First-principles data

PBEsol run on Sr2LiNa3O4 (space group Cm), biaxial ε∥ = +1%, (100) plane finished: total energy per atom referenced to zero strain = 1.144 meV atom⁻¹, average in-plane stress (σxx + σyy)/2 (tensile > 0) = 1.250 GPa
PET-OMat-S (machine-learned potential) run on M'-gadolinium orthotantalate, biaxial ε∥ = -1%, (001) plane finished: V/N = 13 A^3/atom [expt.: unstrained GdTaO4 (P2/c): volume 12.61 Å³/atom (diffraction)]
HSE06 run on HgRb4P2 (space group R-3m) finished: computed direct band gap = 1.499 eV, mh* (harmonic average over directions) = 1.978 m0, polycrystalline shear modulus in the Voigt-Reuss-Hill approximation = 7.46 GPa, Young's modulus (Voigt–Reuss–Hill average) = 19.29 GPa, elastic stiffness constant C11 = 26.72 GPa, elastic stiffness constant C12 = 9.79 GPa
r2SCAN run on Al2Ga2PAs3 (space group P3m1) finished: V/N = 22 A^3/atom
PBEsol run on LiO2Cl (space group Cmcm) (remark: without LO-TO splitting) finished: highest optical phonon frequency at Γ = 837 1/cm
optB88-vdW run on WTiCrN3 (space group P3m1) finished: V/N = 9 A^3/atom
r2SCAN run on Al3P2As (space group I-4m2), biaxial ε∥ = +0.5%, (001) plane finished: ε⊥ (normal to the (001) plane) = -0.488 %
PBEsol+SOC run on Al2LaSi2 (space group P-3m1), biaxial ε∥ = +1%, (0001) plane finished: DOS within ~0.2 eV of EF = 0.391 states/eV per atom
HSE06 run on RbCsS (space group P42/mmc) finished: V/N = 43 A^3/atom
HSE06 run on CdZr2 (space group I4/mmm) finished: formation energy = -0.1 eV atom⁻¹
rev-vdW-DF2+SOC run on Fe2La2O3S2 (space group I4/mmm) finished: DOS within ~0.2 eV of EF = 0.496 states/eV per atom, maximum local spin moment = 3.307 μB, maximum absolute m_orb over all atomic sites = 0.050 μB [expt.: ordered moment 3.3 μB (anti-Sr2MnO2Mn2Sb2 type, tetragonal, for Fe, 1.8 K, neutron powder diffraction)]
HSE06 run on Ba2SSe (space group R3m) finished: computed direct band gap = 3.279 eV
r2SCAN run on InScGaAl2N5 (space group Cm) finished: static dielectric constant κ = 10
PBEsol run on Al4InN5 (space group R-3m), biaxial ε∥ = -0.8%, (0001) plane finished: min. optical phonon freq. at Γ (imag. as negative) = 118.9 1/cm, lattice thermal conductivity at 300 K, averaged over x, y and z = 20.08 W/m-K, lattice thermal conductivity perpendicular to the c axis at 300 K = 23.83 W/m-K, κph ∥ c at 300 K = 12.57 W/m-K, average κL at 300 K (isotopically pure) = 20.10 W/m-K
PBEsol run on GaAl2Au3Se6 (space group C2/m) (remark: doubtful) finished: average high-frequency dielectric constant = 9.599, mean long-wavelength refractive index = 3.098
r2SCAN run on Cu3Ni (space group R-3m) (remark: without LO-TO splitting) finished: highest optical phonon frequency at Γ = 276 1/cm
HSE06 run on BaRhAl4Si2 (space group P4/mmm) finished: computed Eg = 0.0 eV
LDA run on GaMoTa2 (space group P4/mmm) finished: computed Eg = 0.0 eV
HSE06 run on InSr2KBr6 (space group R3) finished: conduction-band effective mass = 0.88 m0
PBEsol run on Ga2Al2GeO8 (space group C2/m) finished: bulk modulus B0 = 174 GPa
PBEsol run on SrLaAuGa (space group F-43m) finished: DOS within ~0.2 eV of EF = 0.710 states/eV per atom, mean Fermi speed = 4.619 10⁵ m/s, polycrystalline shear modulus in the Voigt-Reuss-Hill approximation = 22.60 GPa, Young's modulus (Voigt–Reuss–Hill average) = 59.51 GPa, elastic stiffness constant C11 = 74.56 GPa, elastic stiffness constant C12 = 43.90 GPa
PET-OMat-S (machine-learned potential) run on Al2AgTa (space group P4/mmm) (remark: without LO-TO splitting) finished: highest optical phonon frequency at Γ = 307 1/cm
PBEsol run on Cs2ZrBr5I (space group I4mm), -1.6% biaxial strain in the (100) plane finished: total energy per atom referenced to zero strain = 1.314 meV atom⁻¹, average in-plane stress (σxx + σyy)/2 (tensile > 0) = -0.370 GPa
r2SCAN run on ZnCdTl2F6 (space group P4/mmm) (remark: doubtful) finished: mh* (harmonic average over directions) = 0.915 m0
r2SCAN run on Sc2O (space group P4/nmm) finished: DOS within ~0.2 eV of EF = 0.694 states/eV per atom
SG4 run on AuRb3Cl2 (space group Immm) (remark: without LO-TO splitting) finished: highest optical phonon frequency at Γ = 116 1/cm
rev-vdW-DF2 run on ZrTeSeCl2 (space group Cm) finished: formation energy = -1.4 eV atom⁻¹
r2SCAN run on CuIr3 (space group R-3m) finished: min. optical phonon freq. at Γ (imag. as negative) = 76.07 1/cm
HSE06 run on CuCdMg (space group P4/nmm) (remark: doubtful: it includes the strain energy of another functional's geometry) finished: formation energy = -0.1 eV atom⁻¹
PBEsol run on CdSe (cadmium(II) selenide) (space group Fm-3m), biaxial ε∥ = +2.4%, (110) plane finished: DOS within ~0.2 eV of EF = 0.257 states/eV per atom, mean Fermi speed = 4.250 10⁵ m/s, total energy per atom referenced to zero strain = 8.027 meV atom⁻¹, average in-plane stress (σxx + σyy)/2 (tensile > 0) = 2.450 GPa
PBEsol run on InCsF2Cl2 (space group P4/mmm) finished: conduction-band effective mass = 0.38 m0
PET-OMat-S (machine-learned potential) run on AlZnNiZr (space group P-3m1) finished: polycrystalline shear modulus in the Voigt-Reuss-Hill approximation = 59.07 GPa, Young's modulus (Voigt–Reuss–Hill average) = 151.7 GPa, elastic stiffness constant C11 = 202.5 GPa, elastic stiffness constant C12 = 84.00 GPa, elastic stiffness constant C13 = 73.96 GPa, elastic stiffness constant C33 = 186.1 GPa